DFT results

ScTlSnBr6 (P312), +0.75% uniaxial strain along [1-100] | r2SCAN+rVV10 | computed minimum direct band gap: 2.768 eV
rhombohedral InZr2N (R3m, rhombohedral) | AM05 | cell volume per atom: 17 A^3/atom
TaNbRuN3 (Amm2) | HSE06 hybrid DFT | computed band-gap energy: 0.0 eV
trigonal Pb2ZnSe3 (P-3m1, trigonal) | HSE06 hybrid DFT | cell volume per atom: 26 A^3/atom
tetragonal SnMgO2 (I4mm, tetragonal), (100)-plane biaxial strain: +1% | r2SCAN+D3(BJ) | E_strained − E_unstrained: 0.584 meV/atom | average of the two in-plane principal stresses (tension taken as positive): 0.551 GPa
hexagonal CrCoN2 (P63mc, hexagonal) | PET-OMat-S (machine-learned potential) | K_0: 282 GPa
orthorhombic ZnAs, [010] axis strained uniaxially by -0.8% | DFT (PBEsol) | cell volume per atom: 19 A^3/atom; vs experiment: unstrained ZnAs (Pbca): volume = 19.46 Å³/atom (100 K, diffraction)
Tl2Ga2S3Te (P3m1) | HSE06+D3(BJ) | cell volume per atom: 26 A^3/atom
trigonal TiHf3Se5Te3 (P3m1, trigonal) | rVV10 | K_0: 33 GPa
cubic CdCa3 (Pm-3m, cubic) | HSE06 hybrid DFT | ΔH_f: -0.1 eV per atom
monoclinic KRbCs2Cl4 (P2/m, monoclinic) | DFT (PBEsol) | average electronic part of the relative permittivity: 2.462 | orientationally averaged refractive index in the long-wavelength limit: 1.569
hexagonal Al2RuTi (P-6m2, hexagonal) | BEEF-vdW (remark: without LO-TO splitting) | maximum zone-center phonon frequency (no LO-TO splitting): 350 cm-1